Computed values

[rev-vdW-DF2] Hf2S in P6_3/mmc, no. 194, -0.75% biaxial strain in the (0001) plane: volume = 19.0 Å³ per atom
[DFT (PBEsol)] B11 CuTi, -2.4% biaxial strain in the (100) plane: volume = 13.6 Å³ per atom [measured: unstrained CuTi (P4/nmm): volume 14.22 Å³/atom (diffraction)]
[HISS] NiGe in I4_1/amd, no. 141: volume = 12.4 Å³ per atom [measured: NiGe (Pnma): volume 13.40 Å³/atom (diffraction)]
[DFT (PBEsol)] CsCaP in P4/nmm, -0.5% biaxial strain in the (001) plane: volume = 33.2 Å³ per atom
[HSE06 hybrid DFT] In3PtIr2Mg3 in P-62m, no. 189: volume = 17.6 Å³ per atom
[HSEsol] 10H-SiC in P3m1, no. 156, at 16 GPa: volume = 9.6 Å³ per atom [measured: SiC (P3m1) at ambient pressure: volume 10.34 Å³/atom (diffraction)]
[DFT (PBEsol)] Al4CdPdY2 in Amm2, no. 38: volume = 19.3 Å³ per atom
[DFT (PBEsol)] Lu2Y2GaN5 in R-3m: volume = 12.8 Å³ per atom
[r2SCAN meta-GGA] PdCoNbSi2 in I-4m2, no. 119: volume = 14.0 Å³ per atom
[WC] ZnMg3Cd2S2Se4 in P1, no. 1: volume = 25.0 Å³ per atom
[DFT (PBEsol)] NiAs-type AlAs in P63/mmc, +1.2% biaxial strain in the (0001) plane: volume = 18.3 Å³ per atom [measured: unstrained AlAs (F-43m): volume 22.67 Å³/atom (diffraction)]
[HSE06 hybrid DFT] Pt2Rh in Immm, no. 71: volume = 14.6 Å³ per atom